First-principles data

## cubic Mg2OsH6 [Fm-3m], biaxial ε∥ = +2%, (111) plane
GGA-PBEsol results
volume per atom: 8 Å^3/atom

## As2Se3, isolated sheet, +1.6% uniaxial strain along the shortest lattice vector, other dimensions fixed
HSE06@PBE results
theoretical direct band gap: 2.514 eV

## CsCu2Br3 [Cmcm]
WC results
remark: doubtful: it relaxed to a cell whose proportions differ from the given one's by over 8%
volume per atom: 28 Å^3/atom
expt.: volume = 29.52 Å³/atom (diffraction)

## orthorhombic ScTaO4 [Cmc2_1], external pressure of 10 GPa
r²SCAN results
volume per atom: 12 Å^3/atom

## AuNi3Sn4 [C2/m]
GGA-PBEsol results
density of electronic states g(E) within roughly 0.2 eV on either side of the Fermi level: 0.485 states/eV per atom

## trigonal PbAl2HfO6 [P-3m1]
SevenNet-l3i5 (machine-learned potential) results
compression modulus: 147 GPa

## tetragonal TiTaNb2N4 [P4/mmm], external pressure of 3 GPa
GGA-PBEsol results
volume per atom: 10 Å^3/atom

## 2H-GaP, biaxial ε∥ = +0.8%, (10-10) plane
SevenNet-0 (machine-learned potential) results
E(ε) − E(0): 1.013 meV atom⁻¹
average in-plane normal stress (+ tensile, − compressive): 0.971 GPa

## tetragonal Zr2Au [I4/mmm]
r²SCAN results
density of electronic states g(E) within roughly 0.2 eV on either side of the Fermi level: 0.450 states/eV per atom
average vF: 4.506 10⁵ m/s

## ScGe2SbSe5 [P3m1]
rVV10 results
volume per atom: 25 Å^3/atom

## trigonal InBNP [P3m1], lattice parameters set to GaBNP values
r2SCAN+D3(BJ)-ATM results
elastic stiffness c11: 388.7 GPa
elastic stiffness c12: 170.2 GPa
elastic stiffness c13: 168.7 GPa
elastic stiffness c33: 651.5 GPa
elastic stiffness c44: -3.55 GPa

## rhombohedral Hf3Nb2CN4 [R-3m], applied [1-100]–[0001] shear of +5.4%
r²SCAN results
density of electronic states g(E) within roughly 0.2 eV on either side of the Fermi level: 0.328 states/eV per atom

## high quartz (SiO2), biaxial ε∥ = +2%, (0001) plane
non-SCC DFTB (tight binding) results
volume per atom: 13 Å^3/atom
expt.: unstrained SiO2 (P6222): volume = 13.23 Å³/atom (diffraction)

## tetragonal ordered InP0.8As0.2 [I-4]
PET-OMat-S+D3(BJ) (machine-learned potential) results
elastic stiffness c44: 40.34 GPa
Poisson's ratio (Voigt–Reuss–Hill average): 0.293
calculated Vickers hardness (empirical relation): 4.475 GPa
aggregate compressional wave velocity VP: 4.540 km/s
aggregate shear-wave velocity VS: 2.457 km/s
elastic Debye temperature θD: 275.1 K

## tetragonal BaTiO3 [P4mm], +2.4% biaxial strain in the (100) plane, other dimensions held
PBE+U results
lowest zone-center optical phonon frequency (negative if imaginary): -158.5 1/cm

## NbPtS4, isolated sheet, isotropic in-plane strain of +4.8%
vdW-DF-C09 results
work function Φ: 5.5 eV

## rhombohedral In4GaAl2Sb7 [R3m]
GGA-PBE results
mass per unit volume: 5.045 g/cm^3
average nearest-neighbor distance: 2.765 Å
unit-cell parameter a: 4.570 Å
c-axis lattice parameter: 78.35 Å
Sb-site bond length averaged over the 4 nearest neighbours: 2.800 Å

## FeB-type TiSi [Pnma], -3.6% uniaxial strain along [100]
PET-OMat-S (machine-learned potential) results
volume per atom: 15 Å^3/atom

## HfO2 [Pbcn], at 6 GPa
B3LYP results
theoretical E_gap: 6.9 eV
expt.: HfO2 (amorphous) at ambient pressure: band gap = 5.7 eV (electron energy loss spectroscopy)

## hexagonal LiRh [P-6m2], biaxial ε∥ = -2%, (0001) plane
GGA-PBEsol results
remark: doubtful
density of electronic states g(E) within roughly 0.2 eV on either side of the Fermi level: 0.693 states/eV per atom

## monoclinic In2Ga3AlN6 [Cm]
GFN1-xTB (tight binding) results
Hill shear modulus: 41.67 GPa
Young's modulus (Voigt–Reuss–Hill average): 108.4 GPa

## Th2Zn17 [R-3m]
r²SCAN results
remark: doubtful: it includes the strain energy of another functional's geometry
ΔEf: -0.3 eV atom⁻¹

## rhombohedral Co3PdSi4 [R3]
PET-OMat-S (machine-learned potential) results
Hill shear modulus: 82.73 GPa
Young's modulus (Voigt–Reuss–Hill average): 218.1 GPa
elastic stiffness c11: 311.2 GPa
elastic stiffness c12: 140.3 GPa
elastic stiffness c13: 140.4 GPa
elastic stiffness c33: 331.4 GPa

## tetragonal AgInV2O6 [P4/mmm]
GGA-PBE results
remark: doubtful: it includes the strain energy of another functional's geometry
ΔEf: -1.7 eV atom⁻¹